Simulation summary

vdW-DF-cx predicts that CaSrSe<sub>4</sub> (P4/nbm) has a formation energy from the elements of -1.49 eV atom⁻¹.
HSE gives Pd2B (Pnnm) a computed band gap of 0.00 eV.
HSE gives the Hf<sub>5</sub>C<sub>4</sub>N(010) surface (Immm) (4.6 Å film) (remark: doubtful: it includes the strain energy of another functional's geometry) a specific surface energy of 1.96 J/m^2.
HSE06+D3(BJ) gives Mo<sub>3</sub>S<sub>2</sub>Se<sub>3</sub>Te (Cm) a computed band gap of 1.27 eV.
r²SCAN predicts that Na substituting for Ca (next to 8 In, 3 Pt and 2 Sn) in SnIn<sub>3</sub>Pt<sub>2</sub>Ca<sub>2</sub> (Cm) (1 in 8) has an energy of substitution of 1.20 eV.
HISS gives BiBr<sub>3</sub> (R-3) a computed band gap of 3.83 eV.
GGA-PBEsol gives neutral Cr on the Co site in CoMn<sub>2</sub>Cr (P4/mmm) (32-atom cell, from the pure elements) (remark: doubtful) an E<sub>form</sub> of 0.27 eV.
r²SCAN gives Ni<sub>2</sub>PdCo<sub>3</sub> (P4/mmm) a near-Fermi-level density of states (DOS, window half-width ≈ 0.2 eV) of 0.788 states/eV per atom, a spin polarisation in the vicinity of the Fermi level of -64.99 % and a maximum spin magnetic moment on a single atom of 2.000 Bohr magnetons.
GAM gives Au substituting for Mg in MgHg2Zn2Te5 (I-4m2) (1 in 5) a computed widest band gap in the vicinity of the Fermi level of 0.421 eV and a computed energy gap between occupied and unoccupied states of 0.000 eV.
PET-OMat-S (machine-learned potential) gives Cd substituting for Zn in Zn<sub>4</sub>PdHf (P6/mmm) (1 in 24) an energy of substitution of 0.62 eV.
HSE gives the LaKSSe(11-20) surface (R3m) (6.5 Å film) an average nearest-neighbor distance ⟨d<sub>NN</sub>⟩ of 2.920 Å, a geometric slab thickness excluding atomic radii of 4.502 Å and a shortest interatomic distance of 2.713 Å.
HSE gives NiTiSi (P-62m) a computed band gap of 0.00 eV.
r²SCAN+SOC gives BiAgSF<sub>2</sub> (Cmcm) a computed band gap of 2.21 eV.
GGA-PBEsol gives a thin film exposing the (0001) face of In<sub>2</sub>AgNi<sub>2</sub> (about 10 Å thick (on the ordered crystal's own axes), with Bi for the outermost In) a near-Fermi-level density of states (DOS, window half-width ≈ 0.2 eV) of 0.536 states/eV per atom.
PET-OMat-S (machine-learned potential) gives HfCuInSe<sub>3</sub> (P2<sub>1</sub>/m) a cell volume per atom of 24.8 Å³ per atom.
r²SCAN predicts that the (11-20) surface of MnNiF6 (R-3) (7.4 Å film) has an average nearest-neighbor distance ⟨d<sub>NN</sub>⟩ of 1.800 Å, a geometric slab thickness excluding atomic radii of 7.426 Å and a shortest interatomic distance of 1.719 Å.
GGA-PBEsol gives neutral Zn on the Co site (next to 6 Co, 5 Si and 2 Zn) in ZnCo<sub>4</sub>Si<sub>3</sub> (R3) (32-atom cell) an average nearest-neighbor outward relaxation at the defect site of 0.035 Å and a maximum host-atom displacement of 0.148 Å.
LDA gives the (110) surface of Mn2RuSn (F-43m) (6.4 Å film) a net magnetization of 1.45 μB per atom.
LDA gives the neutral Nb vacancy in MoNbN (P4/nmm) (24-atom cell) a near-Fermi-level density of states (DOS, window half-width ≈ 0.4 eV) of 0.417 states/eV per atom.
HSE12s+SOC gives HfSb<sub>2</sub> (P4/nmm) a cell volume per atom of 24.0 Å³ per atom. In the lab, HfSb2 (Pnnm) shows a volume of 24.00 Å³/atom (diffraction).
HSE predicts that Ga substituting for Al (next to 6 Al and 8 Ru) in Al<sub>4</sub>CuRu<sub>3</sub> (Pmmm) (1 in 16) has an energy of substitution of 0.84 eV.
r²SCAN+rVV10 predicts that a two-dimensional (2D) nanosheet of Pt<sub>2</sub>Sn<sub>3</sub>S<sub>10</sub> (C2/m) (1 layer) has a formation energy from the elements of -0.51 eV atom⁻¹.
PBEsol+DMFT gives Fe<sub>4</sub>MnTi (F-43m) a maximum PM-phase persistent d-shell moment of 3.311 Bohr magnetons and a largest equal-time local magnetic moment of any d shell of 3.531 Bohr magnetons.
PET-OMAD-S (machine-learned potential) predicts that Y substituting for Sr (12-fold site) in Sr6ZnIn (C2/m) (1 in 24) has an energy of substitution of 0.76 eV.
r²SCAN+rVV10 gives GeSb<sub>2</sub>Se<sub>2</sub>Te<sub>2</sub> (R-3m) a near-Fermi-level density of states (DOS, window half-width ≈ 0.2 eV) of 0.111 states/eV per atom.
HSE gives a neutral Sn-on-Ge antisite (site 3 of 3) in SnGe3 (R-3m) (32-atom cell, Ge-rich) (remark: doubtful: it includes the strain energy of another functional's geometry) an E<sub>form</sub> of 0.22 eV.
PET-OMat-S (machine-learned potential) gives CuPtMg<sub>4</sub> (I422) a stiffness matrix element C44 of 31.91 GPa and a Poisson's ratio (Voigt–Reuss–Hill average) of 0.317.
HSE predicts that the AgPt<sub>3</sub>Ca<sub>4</sub>(10-10) surface (R-3m) (4.3 Å film) (remark: doubtful: it includes the strain energy of another functional's geometry) has a specific surface energy of 0.82 J/m^2.
GGA-PBEsol gives the (10-10) surface of La2YO3 (P-3m1) (12.1 Å film) a computed band gap of 0.00 eV.
r²SCAN gives La substituting for Ca in Ir<sub>3</sub>RuCa<sub>2</sub>Si<sub>4</sub> (P-4m2) (1 in 8) a length of lattice vector a of 4.160 Å, a unit cell dimension c of 9.751 Å, a mean distance between the dopant and its 18 nearest neighbours of 3.259 Å and a volumetric strain based on volume per atom of 0.657 %.
GGA-PBEsol predicts that Mg<sub>2</sub>SiO<sub>4</sub> (P-3m1) has a modulus of rigidity (Hill average) of 68.75 GPa, a Hill-averaged Young's modulus of 173.0 GPa, a stiffness matrix element C11 of 176.1 GPa, a stiffness matrix element C12 of 78.39 GPa, a stiffness matrix element C13 of 64.28 GPa and a stiffness matrix element C33 of 340.5 GPa. Measurements on Mg2SiO4 (gamma) find a shear modulus of 119 GPa. Measurements on Mg2SiO4 (orthorhombic, Pnma) find a Young's modulus of 201 GPa (polycrystal, 293 K).
HSE gives the (001) surface of KTlCl4 (I41/a) (15.1 Å film) an average nearest-neighbor distance ⟨d<sub>NN</sub>⟩ of 2.571 Å, a geometric slab thickness excluding atomic radii of 14.45 Å and a shortest interatomic distance of 2.427 Å.